Simulation summary

DFT (r2SCAN) predicts that H2CoSO5 [No. 15] has a lattice constant a of 6.863 Å, a b of 7.663 Å, a lattice parameter c of 7.406 Å and a lattice angle β of the conventional cell of 116.5 degrees. When it is measured, a = 6.97, b = 7.595, c = 7.632 Å (monoclinic kieserite type (alpha), single crystal, 293 K, C2/c setting, single-crystal XRD, on the paper's own axes).

DFT (r2SCAN) predicts that Pb_Zr (site 2 of 2) in Zr2HfSrN4 [No. 160] (1/8 substitution) has a lattice constant a of 3.324 Å, a lattice parameter c of 33.76 Å, a ⟨d_NN⟩ (dopant site, 6-fold coordination) of 2.502 Å and a change in average atomic volume of 2.822 %.

DFT (r2SCAN) gives C_N (site 1 of 2) in Al6N2P3As [No. 8] (1/6 substitution) a lattice constant a of 13.70 Å, a b of 3.556 Å, a lattice parameter c of 8.598 Å, a ⟨d_NN⟩ (dopant site, 4-fold coordination) of 1.979 Å and a change in average atomic volume of 0.391 %.

DFT (r2SCAN) predicts that As_Pb in galena (PbS) (1/16 substitution) has a lattice constant a of 5.979 Å, a ⟨d_NN⟩ (dopant site, 6-fold coordination) of 2.902 Å and a change in average atomic volume of 0.143 %.

DFT (r2SCAN) predicts that P_Se (site 2 of 2) in ZnCdSeTe [No. 24] (1/8 substitution) has a lattice constant a of 6.042 Å, a b of 6.038 Å, a lattice parameter c of 24.81 Å, a ⟨d_NN⟩ (dopant site, 4-fold coordination) of 2.428 Å and a change in average atomic volume of -1.009 %.

DFT (r2SCAN) predicts that Cd_As in Cu3AsS4 [No. 215] (1/4 substitution) has a lattice constant a of 5.279 Å, a ⟨d_NN⟩ (dopant site, 4-fold coordination) of 2.509 Å and a change in average atomic volume of 1.153 %.

DFT (r2SCAN) predicts that Ga_Sn (next to 8 In and 4 Sn) in Sn5In4 [No. 139] (1/15 substitution) has a lattice constant a of 10.08 Å, a lattice parameter c of 4.720 Å, a ⟨d_NN⟩ (dopant site, 12-fold coordination) of 3.301 Å and a change in average atomic volume of -1.193 %.

DFT (r2SCAN) predicts that Au_Co (site 1 of 2) in Al4CuCo2Ru [No. 123] (1/8 substitution) has a lattice constant a of 4.155 Å, a lattice parameter c of 5.786 Å, a ⟨d_NN⟩ (dopant site, 8-fold coordination) of 2.624 Å and a change in average atomic volume of 2.334 %.

DFT (r2SCAN) gives Co2HfSc [No. 123] a lattice constant a of 3.153 Å and a lattice parameter c of 6.317 Å.

DFT (r2SCAN) predicts that SnIn6Au2 [No. 164] has a lattice constant a of 4.674 Å, a lattice parameter c of 12.24 Å, a density of 8.612 g/cm3, a ⟨d_NN⟩ of 2.861 Å and a closest atom–atom distance of 2.830 Å.

DFT (r2SCAN) predicts that Zr3HfSb2As2 [No. 156] has a lattice constant a of 3.926 Å and a lattice parameter c of 13.31 Å.

DFT (r2SCAN) predicts that CoCu2SiO5 [No. 12] has a lattice constant a of 9.452 Å, a b of 6.216 Å and a lattice parameter c of 7.912 Å.

DFT (r2SCAN) predicts that O_N in Ti6CN2 [No. 136] (1/8 substitution) has a lattice constant a of 4.959 Å, a lattice parameter c of 9.167 Å, a ⟨d_NN⟩ (dopant site, 6-fold coordination) of 2.091 Å and a change in average atomic volume of -0.100 %.

hybrid DFT (HSE06) predicts that RuMn2C6N6 [No. 162] has a lattice constant a of 6.110 Å and a lattice parameter c of 6.689 Å.

DFT (r2SCAN) gives In_Si (site 3 of 3) in Ta3Ti3Si4 [No. 5] (1/12 substitution) a lattice constant a of 9.487 Å, a b of 9.564 Å, a lattice parameter c of 3.442 Å, a ⟨d_NN⟩ (dopant site, 9-fold coordination) of 2.710 Å and a change in average atomic volume of 2.007 %.

r2SCAN+D3(BJ) predicts that Sn2Ge2SSe7 [No. 1] has a lattice constant a of 3.691 Å, a b of 6.403 Å and a lattice parameter c of 12.85 Å.

DFT (r2SCAN) predicts that Cu substituting for Sn in PbSnS2 [R-3m] (1 in 8) has a lattice constant a of 4.172 Å, a lattice parameter c of 40.57 Å, a ⟨d_NN⟩ (dopant site, 6-fold coordination) of 2.672 Å and a change in average atomic volume of -0.486 %.

DFT (r2SCAN) gives Pt_Ga in corundum-type Ga2O3 (1/16 substitution) a lattice constant a of 5.013 Å, a lattice parameter c of 13.51 Å, a ⟨d_NN⟩ (dopant site, 6-fold coordination) of 2.109 Å and a change in average atomic volume of 1.645 %.

DFT (r2SCAN) predicts that Pd6AgSb [P4/mmm] has a lattice constant a of 5.601 Å and a lattice parameter c of 4.032 Å.

DFT (r2SCAN) gives P_C (site 3 of 3) in NbHf4C5 [No. 166] (1/20 substitution) a lattice constant a of 3.280 Å, a lattice parameter c of 40.19 Å, a ⟨d_NN⟩ (dopant site, 6-fold coordination) of 2.434 Å and a change in average atomic volume of 2.155 %.

DFT (r2SCAN) predicts that In_Al in Al2Zn2Y [No. 139] (In doping level: 10%) has a lattice constant a of 4.093 Å, a lattice parameter c of 11.00 Å, a ⟨d_NN⟩ (dopant site, 8-fold coordination) of 2.794 Å and a change in average atomic volume of 1.611 %.

DFT (r2SCAN) gives Ag substituting for Mn in B2 MnPd [Pm-3m] (25% Ag) (remark: not the ground state) a lattice constant a of 3.133 Å, a ⟨d_NN⟩ (dopant site, 8-fold coordination) of 2.713 Å and a change in average atomic volume of 2.249 %.

DFT (r2SCAN) gives Os_Ir in IrCaO4 [No. 14] (1/4 substitution) a lattice constant a of 5.408 Å, a b of 5.139 Å, a lattice parameter c of 5.147 Å, a ⟨d_NN⟩ (dopant site, 6-fold coordination) of 1.895 Å and a change in average atomic volume of 0.470 %.

DFT (r2SCAN) gives AuAsO3 [No. 12] a lattice constant a of 4.977 Å, a b of 8.406 Å and a lattice parameter c of 6.327 Å.

DFT (r2SCAN) predicts that In3AgAu2YCa2 [No. 8] has a lattice constant a of 7.978 Å, a b of 13.76 Å and a lattice parameter c of 3.821 Å.

DFT (r2SCAN) predicts that Bi_Ca in Mg3CaO4 [No. 65] (1/6 substitution) has a lattice constant a of 6.296 Å, a b of 8.782 Å, a lattice parameter c of 3.090 Å, a ⟨d_NN⟩ (dopant site, 6-fold coordination) of 2.403 Å and a change in average atomic volume of 2.099 %.

DFT (r2SCAN) gives InNb4Te4Se4 [No. 216] a lattice constant a of 11.18 Å, a density of 6.239 g/cm3, a ⟨d_NN⟩ of 2.615 Å and a closest atom–atom distance of 2.554 Å.

hybrid DFT (HSE06) predicts that BaLiP [No. 194] has a lattice constant a of 4.497 Å, a lattice parameter c of 8.685 Å, a density of 3.825 g/cm3, a ⟨d_NN⟩ of 2.859 Å and a closest atom–atom distance of 2.597 Å. Experiment gives it a = 4.5, c = 8.605 Å (diffraction cell quoted from ICSD 416890).

DFT (r2SCAN) gives Pt substituting for W in WAs2 [C2/m] (8.33% Pt) a lattice constant a of 9.065 Å, a b of 3.439 Å, a lattice parameter c of 7.651 Å, a ⟨d_NN⟩ (dopant site, 11-fold coordination) of 2.910 Å and a change in average atomic volume of 1.366 %.

hybrid DFT (HSE06) predicts that Bi substituting for Ge in CaGeP2O8 [C2/c] (1 in 4) has a lattice constant a of 16.15 Å, a b of 5.159 Å, a lattice parameter c of 7.942 Å, a ⟨d_NN⟩ (dopant site, 6-fold coordination) of 2.178 Å and a change in average atomic volume of 4.567 %.

hybrid DFT (HSE06) predicts that Si_O in cubic SnO2 [No. 205] (Si doping level: 6.25%) has a lattice constant a of 5.222 Å, a ⟨d_NN⟩ (dopant site, 3-fold coordination) of 2.175 Å and a change in average atomic volume of 8.126 %.

DFT-PBEsol gives Cd2Mg2S3Se [No. 38] a lattice constant a of 4.119 Å, a b of 8.253 Å, a lattice parameter c of 11.51 Å, a density of 3.808 g/cm3, a ⟨d_NN⟩ of 2.485 Å and an average distance d_avg from Cd to the 4 nearest atoms of 2.553 Å.